Computed values

Compound & Space group & System & Theory & Remark & Result & experiment \\
\hline
Cd8SSeTe6 & Pmm2 & neutral Te vacancy (site 1 of 3), 32-atom cell, from the pure elements & revPBE & doubtful: it includes the strain energy of another functional's geometry & formation energy 2.17 eV & - \\
GeS & R3m & - & rev-vdW-DF2 & - & volume 21.1 Å³ per atom & GeS (Pnma): volume 20.48 Å³/atom (diffraction) \\
ZrTiN$_{2}$(10$\bar{1}$0) slab & R$\bar{3}$m & 5.4 Å thick layer & DFT (PBEsol) & - & surface energy 2.89 J/m² & - \\
BiInTe$_{3}$ & C2/m & atomically thin sheet, 1 ML & PBE+D3(BJ) & - & work function 5.34 eV & - \\
PtSn & - & (10-10) film, about 7 Å thick, with In for the outermost Sn & DFT-LDA & - & work function 4.26 eV & - \\
InAlCO(11$\bar{2}$0) slab & P3m1 & 6.8 Å thick layer & DFT (PBEsol) & - & mean distance to the nearest neighbour 1.930 Å; distance between the film's outermost nuclei 5.530 Å; shortest distance between two atoms 1.783 Å & - \\
thortveitite-type Sc$_{2}$Si$_{2}$O$_{7}$(110) slab & - & 10.2 Å thick layer & DFT-LDA & doubtful: it includes the strain energy of another functional's geometry & surface energy 1.30 J/m² & - \\
fluorite-type PtAl2 & Fm-3m & - & DFT (PBEsol) & - & formation energy -0.85 eV per atom & formation enthalpy -252 kJ/mol (quoted from the de Boer and Pretorius compilations) \\
TiSi & P63/mmc & (10-10) surface, 8.9 Å film & DFT (PBE) & - & computed band gap 0.00 eV & bulk TiSi (Pnma): band gap 0 eV (metallic, no gap) \\
Fe & - & (001) surface slab, ≈13 Å thick, Fe → Ta substitution at the outermost Fe sites & MS2 & - & work function 4.90 eV & - \\
Ga$_{2}$AlSb$_{3}$(11$\bar{2}$0) slab & P3m1 & 4.4 Å thick layer & HSE06@PBE & - & electron affinity 3.53 eV & - \\
W$_{3}$MoSi$_{8}$ & P2/m & neutral vacant tungsten site (Va$_{W}$) (site 1 of 2), 24-atom supercell, referenced to the pure elements & MACE-MPA-0 (machine-learned potential) & - & formation energy 3.01 eV & - \\
MgZnBi4O12 & Pm & - & DFT (PBEsol) & - & formation energy -1.03 eV per atom & - \\
K$_{2}$PdO$_{2}$(010) slab & Immm & 5.3 Å thick layer & DFT (PBEsol) & - & surface energy 0.50 J/m² & - \\
zincblende SiGe & F$\bar{4}$3m & arsenic dopant on a germanium site (As$_{Ge}$), on 1 of 16 sublattice sites & DFT (PBEsol) & - & computed widest gap near the Fermi level 0.400 eV; computed gap between filled and empty levels 0.000 eV & Si0.5Ge0.5 (alloy, amorphous): optical gap 1.43 eV (film, hydrogenated a-Si,Ge:H, about 50 at.% Ge, magnetron sputtered, Tauc plot) \\
Si$_{2}$CGe(11$\bar{2}$0) slab & R3m & 5.1 Å thick layer & DFT (PBE) & - & work function 4.78 eV & - \\